Computed values

| formula | space group | system | theory | result | experiment |
|---|---|---|---|---|---|
| SrBiO2I | Cmcm | - | DFT (r2SCAN) | change of the gap with temperature near 300 K at a fixed lattice, with r2SCAN's phonons -0.528 meV/K | - |
| ThCr2Si2-type TlCo2S2 | I4/mmm | - | DFT (r2SCAN) | volume 18.8 Å³ per atom | volume 18.13 Å³/atom (diffraction) |
| orthorhombic Ca2 Nb1 O4 | Pbam | - | DFT (r2SCAN) | largest atomic moment 0.41 μB; magnetisation 0.00 T; lead of parallel spins over the best other order -30 meV per magnetic atom | - |
| Ti5Si3C | P63/mcm | - | DFT (r2SCAN) | resistivity at 300 K of a square wire 8 nm wide in r2SCAN, with any correction for spin-orbit coupling 44.7 μΩ cm; Drude lifetime of the electrons at 300 K in r2SCAN, with any correction for spin-orbit coupling 8.0 fs; phonon-limited resistivity at 77 K by Ziman's formula in r2SCAN, with any correction for spin-orbit coupling 8.09 μΩ cm; plasma energy in r2SCAN, with any correction for spin-orbit coupling 3.17 eV; rise of the phonon-limited resistivity with temperature at 300 K in r2SCAN, with any correction for spin-orbit coupling 0.390 % per K; ratio of the highest to the lowest resistivity by direction 2.38 | - |
| tetragonal Ca1 Te2 Y1 | P4/nmm | - | DFT (r2SCAN) | shear modulus 29 GPa; Young's modulus 73 GPa | - |
| hexagonal Ba2 Cr1 K1 Nb1 O9 Re1 | P63mc | - | DFT (r2SCAN) | shear modulus 74 GPa; Young's modulus 188 GPa | - |
| monoclinic Se2 Te4 W3 | C2/c | temperature: 900, bands: hse06, carriers: electrons, doping: 19 | perturbation theory (r2SCAN) | electronic permittivity, as AMSET was given it 13.4 | - |
| tetragonal Co2 K1 Sb2 | I4/mmm | double counting: fixed, bands: r2scan, kelvin: 600, wavelength: 5000 | r2SCAN+DMFT at 600 K with no U on the anions and a fixed double counting | paramagnet's gap in DMFT's optics 0.0 eV; reflectance at 5000 nm by DMFT 79 %; absorption coefficient at 5000 nm by DMFT 23.3 per μm; weight of the conductivity under 0.5 eV by DMFT, as a share of the bands' 94 %; solar absorptance of a flat surface by DMFT 53 %; daylight transmittance of a metal's 10 nm film by DMFT 44 % | - |
| orthorhombic Bi2 In1 Ni3 Y1 Zr2 | Imm2 | temperature: 900, bands: hse06, carriers: electrons, doping: 19 | phonons at Γ and the response to a field (r2SCAN+rVV10) | static permittivity, as AMSET was given it 25.9; polar phonon's effective energy 27 meV | - |
| orthorhombic Ac2 Cu2 O5 | Pbam | - | r2SCAN+U | shear modulus 66 GPa; Young's modulus 170 GPa | - |
| tetragonal Ni1 P4 Si5 | I-4 | - | r2SCAN with the gap of HSE06, with independent particles | film's extinction coefficient k at 365 nm 2.53; film's refractive index n at 365 nm 3.50 | - |
| monoclinic Bi2 O4 Sr1 | C2/m | - | hybrid DFT (HSE06) | calculated band gap 3.96 eV | - |